Calculated properties

LaZr$_2$Ge (space group Cmcm) by DFT-r2SCAN → density of states within about 0.2 eV of the Fermi level 1.070 states/eV per atom, shear modulus (Hill average) 23.14 GPa, Young's modulus (Hill average) 61.96 GPa, Poisson's ratio (Hill average) 0.339, longitudinal speed of sound in a polycrystal 3.834 km/s, transverse speed of sound in a polycrystal 1.894 km/s
B2 nickel monoaluminide (space group Pm-3m) by PET-OMat-S (machine-learned potential) → shear modulus (Hill average) 73.47 GPa, Young's modulus (Hill average) 190.8 GPa, elastic constant C11 204.5 GPa, elastic constant C12 134.2 GPa, elastic constant C44 119.8 GPa, Poisson's ratio (Hill average) 0.298 [experimental value: shear modulus = 70 GPa (single crystal, aggregate average of measured single-crystal constants), Young's modulus = 206 GPa (B2), C11 = 212 GPa (B2, single crystal, 298 K), C12 = 135.4 GPa (single crystal), C44 = 112 GPa (B2, single crystal, 298 K), Poisson's ratio = 0.313 (polycrystal, 295 K)]
TaAu$_5$ (space group P4/mmm) by optB88-vdW → formation energy -0.1 eV per atom
Ti$_4$CuNi (space group P4/mmm) by HISS → volume 15 Å³ per atom